Calculated properties

CsRb2KH4 [#123] by DD-r²SCANH => calculated band gap E_g 4.8 eV
WC-type MoP, under biaxial strain of -1.5% in the (11-20) plane by DFT-PBEsol (remark: without LO-TO splitting) => highest Γ-point phonon frequency 425 1/cm; vs experiment: unstrained MoP (P-6m2): highest zone-centre phonon = 409 cm⁻¹ (single crystal, Raman at room temperature)
LaYC4 [Cmmm] by HISS+SOC => calculated band gap E_g 0.0 eV
Zn4Se2STe [#6] by Stillinger-Weber (force field) => V/N 24 A^3/atom
berndtite (SnS2) [#164], under biaxial strain of +0.8% in the (10-10) plane by rVV10 => calculated E_g (direct) 1.157 eV; vs experiment: unstrained SnS2 (CdI2 type (C6), P-3m1): smallest direct gap = 2.88 eV (direct transition, optical absorption)
Y2Ge2O7 [C2/m], +2% biaxial strain in the (001) plane by DFT (LDA) => V/N 14 A^3/atom; vs experiment: unstrained Y2Ge2O7 (P41212): volume = 13.02 Å³/atom (diffraction)
YTaGe [P4/nmm] by PET-OMat-S (machine-learned potential) => Hill shear modulus 31.25 GPa, VRH Young's modulus 84.71 GPa, stiffness matrix element C11 121.9 GPa, stiffness matrix element C12 117.6 GPa, stiffness matrix element C13 58.10 GPa, stiffness matrix element C33 168.7 GPa
alpha-N [#205] by vdW-DF3-opt1 (remark: doubtful: the result may have an error that comes from the set-up or the analysis) => lowest zone-centre optic mode frequency (negative when imaginary) -34.34 1/cm
TaNb2Te6H3 [Cm] by HSE06+D3(BJ) => heat of formation -0.6 eV per atom
Mn2Fe2Ni [#107], +0.5% [001] uniaxial strain by DFT-PBEsol (remark: doubtful) => net magnetic moment μ 0.9 μB per atom
Zn5S2SeTe2 [#160], +0.5% [1-100] uniaxial strain by DFT (r2SCAN) => total energy per atom referenced to zero strain 0.146 meV atom⁻¹, uniaxial normal stress (compression negative) 0.392 GPa
NbPt3 [#221] by MACE-MPA-0 (machine-learned potential) => max. Γ phonon freq. (computed cell) 167.9 1/cm
Fr2AgSbBr2Cl4 [#139] by TM => V/N 32 A^3/atom
MgAuSb [#216] by DFT-PBEsol => Poisson's ratio from the Hill-averaged bulk and shear moduli 0.343, longitudinal sound velocity v_l (polycrystalline) 3.722 km/s, speed of sound (shear waves, polycrystal) 1.822 km/s, Debye temperature (elastic) 216.2 K
MgCN2 [R-3m], -0.8% uniaxial strain along [11-20] by sX-LDA => calculated band gap E_g 4.6 eV
chalcostibite CuSbS2 [Pnma], -1.5% biaxial strain in the (001) plane by PET-MAD-S 1.6 (machine-learned potential) => V/N 21 A^3/atom; vs experiment: unstrained CuSbS2 (Pnma): volume = 20.70 Å³/atom (diffraction)